With LDA, we obtain for Fe2Co3Ge (space group P-3m1) (-1% strain applied along the [0001] axis) a net magnetic moment μ of 1.7 μB per atom. Calculations on MoTe3S8 (space group R-3m) with rev-vdW-DF2 yield a net magnetic moment μ of 0.0 μB per atom. Calculations on Mg2ZnCu2O5 (space group Imm2) (lattice parameters set to Mg2ZnCd2O5 values) with PBEsol yield a net magnetic moment μ of 0.2 μB per atom. Calculations on MgHfNiZn (space group F-43m) (lattice parameters set to MgHfPtZn values) with revTPSS yield a net magnetic moment μ of 0.0 μB per atom. With PBEsol+SOC, we obtain for Zr2Fe2Sn (space group Cmmm) a net magnetic moment μ of 0.3 μB per atom. Calculations on KRuF6 (potassium hexafluororuthenate(V)) (space group P312) with SCAN yield a net magnetic moment μ of 0.4 μB per atom. Calculations on stannite copper cobalt tin sulfide with r²SCAN (remark: not the ground state) yield a net magnetic moment μ of 0.4 μB per atom. With r²SCAN+rVV10, we obtain for ScFe (space group Pm-3m) a net magnetic moment μ of 0.8 μB per atom. With PBEsol+SOC, we obtain for K2BiRuO6 (space group Fm-3m) a net magnetic moment μ of 0.1 μB per atom. Calculations on L21 MnCo2Al with HSE06 yield a net magnetic moment μ of 1.8 μB per atom. In experiments on it, the saturation moment per atom is 1.018 μB. With SCAN+rVV10, we obtain for Mg2CoAg (space group P4/mmm) (lattice parameters set to Mg2PtAg values) a net magnetic moment μ of 0.4 μB per atom. With PBEsol, we obtain for EuRhSi (space group P4/nmm) a net magnetic moment μ of 2.4 μB per atom. Calculations on HfCo2Cu (space group P4/mmm) with r²SCAN+SOC yield a net magnetic moment μ of 0.2 μB per atom. Calculations on W3Fe (space group R-3m) with revTPSS yield a net magnetic moment μ of 0.0 μB per atom. With LDA+SOC, we obtain for Zr4VWN6 (space group C2/m) (remark: not the ground state) a net magnetic moment μ of 0.1 μB per atom. Calculations on Ni (nickel) (space group Pm-3n) with HSE12 yield a net magnetic moment μ of 1.0 μB per atom. Measurements on Ni (Fm-3m) find a saturation moment per atom of 0.616 μB (near 0 K). Calculations on Ba2SrRuO6 (space group R-3) with SCAN+rVV10 (remark: not the ground state) yield a net magnetic moment μ of 0.2 μB per atom. Calculations on MnPt5 (space group Cmmm) with r²SCAN+rVV10 yield a net magnetic moment μ of 0.9 μB per atom. With TM, we obtain for Fe3Ni3Zn2C2 (space group Fmmm) a net magnetic moment μ of 0.4 μB per atom. With r²SCAN+SOC, we obtain for Li3CeBi2 (space group P-3m1) (ε_biax = +1.5% in the (10-10) plane) a net magnetic moment μ of 0.2 μB per atom. Calculations on VTe2 (space group P-3m1) (+2.4% shear strain between [1-100] and [0001]) with r²SCAN+D3(BJ) (remark: doubtful: the cells may be in different spin or electronic states, so their differences needn't come from the stated change) yield a net magnetic moment μ of 0.4 μB per atom. With AM05+SOC, we obtain for PdNi5 (space group P-6m2) a net magnetic moment μ of 0.6 μB per atom. With rVV10, we obtain for Ba2MnO2Cl2 (space group I4/mmm) (remark: not the ground state) a net magnetic moment μ of 0.7 μB per atom. Calculations on MgVI3Br (space group C2/m) with HSE06+D3(BJ) yield a net magnetic moment μ of 0.5 μB per atom. Calculations on Mo3Ni (space group Pm-3n) (lattice parameters set to Ta3Ni values) with r²SCAN yield a net magnetic moment μ of 0.0 μB per atom. Calculations on AgMnCdAlO4 (space group I-4) with r²SCAN yield a net magnetic moment μ of 0.6 μB per atom. With PBEsol, we obtain for TiNbO4 (space group I-4m2) (remark: doubtful: it relaxed to a cell whose proportions differ from the given one's by over 8%) a net magnetic moment μ of 0.1 μB per atom. Calculations on cesium sodium iron chloride double perovskite (shear strain of +2.25% between the [001] and [110] directions) with PBEsol+SOC yield a net magnetic moment μ of 0.5 μB per atom. With LDA, we obtain for hcp cobalt (space group P6_3/mmc) (shear strain of +1.5% between the [1-100] and [0001] directions) a net magnetic moment μ of 1.6 μB per atom. Measurements on unstrained Co (P63/mmc) find a saturation moment per atom of 1.72 μB (single crystal, Magnetization curves down to 2.4 K). Calculations on CuAg2Ni3O6 (space group C2/m) with r²SCAN yield a net magnetic moment μ of 0.3 μB per atom. With optB86b-vdW, we obtain for MoVS2Se2 (space group P3m1) (P = 4 GPa) a net magnetic moment μ of 0.1 μB per atom. Calculations on Co3InN (space group Pm-3m) with PBEsol+SOC yield a net magnetic moment μ of 0.5 μB per atom.